First-principles data

## RhSb₂ (P2₁/c)
DFT-r2SCAN results
atomic volume: 22.2 A^3/atom
measured: volume = 21.58 Å³/atom (diffraction)

## CrMn₂FeP₄ (Cc)
DFT-r2SCAN results
atomic volume: 12.2 A^3/atom

## BaAlSn (P-6m2)
r2SCAN+rVV10 results
atomic volume: 32.1 A^3/atom

## CoICl (Cc)
DFT-r2SCAN results
atomic volume: 33.0 A^3/atom

## SrPtCd₂ (Cmcm)
DFT-r2SCAN results
atomic volume: 24.0 A^3/atom

## RbSrBi (Pnma)
DFT-r2SCAN results
atomic volume: 44.3 A^3/atom

## Zr₂OSe₃ (R-3m)
r2SCAN+rVV10 results
atomic volume: 21.7 A^3/atom

## Hf₂NbO₅N (Cc)
DFT-HSE06 results
atomic volume: 11.3 A^3/atom

## CoSO₄·H₂O (C2/c)
r2SCAN+U results
atomic volume: 9.8 A^3/atom
measured: volume = 9.82 Å³/atom (diffraction)

## CaLaYO₄ (Cmc2₁)
DFT-r2SCAN results
atomic volume: 14.8 A^3/atom

## Pb₂BiVO₆ (Cmc2₁)
DFT-r2SCAN results
atomic volume: 16.5 A^3/atom
measured: Pb2BiVO6 (Pc): volume = 16.36 Å³/atom (diffraction)

## Cs₄AsI (Pmn2₁)
r2SCAN+rVV10 results
atomic volume: 49.8 A^3/atom

## KCaBr₃ (Cmcm)
DFT-PBE results
atomic volume: 33.7 A^3/atom

## HfSnO4 (P2/c)
r2SCANh results
atomic volume: 12.0 A^3/atom

## Li₂CoSiO₄ (I-4)
r2SCAN+U results
atomic volume: 10.3 A^3/atom

## orthorhombic GeS (Pnma)
r2SCAN+rVV10 results
atomic volume: 20.9 A^3/atom
measured: volume = 20.54 Å³/atom (diffraction)